Sb2S3 (space group P-1), sheet, 2 layers by r2SCAN+D3(BJ) -> energy of cleavage 0.3 J/m²
ordered TaW2.5Mo0.5 (space group Pbam), V_{Ta}⁰, 32-atom host supercell by r²SCAN -> mean outward NN displacement Δr around the defect -0.046 Å, maximum host-atom displacement 0.050 Å
AgHfZr4 (space group P4/mmm) by PBEsol -> ΔEf 0.0 eV atom⁻¹
AgCd2AlO4 (space group I-42m), (100) surface, 5.1 Å film by r2SCAN+rVV10 -> electron affinity 5.2 eV
As3Cd4Na (space group R-3m), (11-20) slab, 8.9 Å thick film by LDA -> WF 4.5 eV
Pd5In (space group R32), neutral B interstitial, 24-atom cell, Pd-rich by r²SCAN (remark: doubtful) -> E_form -0.1 eV
CaPtSi (space group Pnma), (010) slab, 6.5 Å thick film by r2SCAN+SOC -> near-Fermi-level density of states (DOS, window half-width ≈ 0.2 eV) 0.431 states/eV per atom
BaMnP2Se8 (space group P-3), (10-10) slab, 5.3 Å thick film by PBEsol -> surface energy γ 0.3 J/m²
Al2CuHf2Ni3 (space group P3m1), (11-20) slab, 8.2 Å thick film by PBEsol -> WF 4.4 eV
Ca2FN (space group Fd-3m), (001) slab, 7.4 Å thick film by PBEsol -> surface energy γ 0.7 J/m²
AsSb5Y6 (space group C2/m) by HSE06 (remark: doubtful: it includes the strain energy of another functional's geometry) -> ΔEf -1.5 eV atom⁻¹
LaCr4Cu3O12 (space group Im-3) by r²SCAN (remark: doubtful) -> near-Fermi-level density of states (DOS, window half-width ≈ 0.4 eV) 0.331 states/eV per atom, spin polarization P close to the Fermi level 64.88 %, maximum spin magnetic moment on a single atom 2.020 Bohr magnetons [experiment: ordered moment = 1.6 μB (for Cr, 5 K, neutron powder diffraction)]